According to r2SCAN, tetragonal intermetallic Fe<sub>3</sub>CoPtNi (P4mm) has a net moment of 1.99 μB/atom.
According to HSE06, trigonal intermetallic Zr<sub>3</sub>Pd<sub>4</sub>In<sub>2</sub> (P-3m1) (P = 6 GPa) has a calculated band gap of 0.00 eV.
According to PBEsol+DMFT, rhombohedral silver copper chloride (AgCuCl<sub>6</sub>) (R-3) has a largest lasting moment of a d shell in the paramagnet of 0.004 μB and a largest instantaneous moment of a d shell of 0.294 μB.
Experiment gives Na3NpO4 (Fmmm) a volume of 13.41 Å³/atom (298 K, diffraction). At the r2SCAN level, Na3NpO4 (Fmmm) shows a volume of 13.1 Å³/atom.
According to BEEF-vdW, monoclinic intermetallic Mn<sub>3</sub>Pd<sub>4</sub> (C2/m) (remark: not the ground state) has an energy of formation of -0.16 eV/atom.
According to r2SCAN, rhombohedral intermetallic Al<sub>2</sub>Mo<sub>5</sub> (R-3m) has a density of states within about 0.2 eV of the Fermi level of 0.832 states/eV per atom.
At the PET-MAD-S 1.6 (machine-learned potential) level, rhombohedral intermetallic RhSn (R-3m) shows an energy relative to the P213 structure of 168.5 meV/atom.
At the rSCAN level, rhombohedral CdGeO<sub>3</sub> (cadmium metagermanate) (R-3c) (P = 5 GPa) shows a hole mass (harmonic mean over directions) of 1.925 m_e.
At the LDA level, orthorhombic Ti<sub>4</sub>MoGeSi<sub>2</sub> (Imm2) shows a density of states within about 0.2 eV of the Fermi level of 0.641 states/eV per atom.
At the MACE-MPA-0 (machine-learned potential) level, monoclinic intermetallic La<sub>2</sub>Cu<sub>2</sub>Au<sub>3</sub> (C2/m) (remark: without LO-TO splitting) shows a top optical phonon of 143 cm-1.
According to HSE06, tetragonal intermetallic La<sub>3</sub>ScPt<sub>4</sub> (P4/mmm) (remark: doubtful) has a density of states within about 0.2 eV of the Fermi level of 0.556 states/eV per atom.
According to LDA, CrMnAl2 (P4/mmm) has a net moment of 0.62 μB/atom.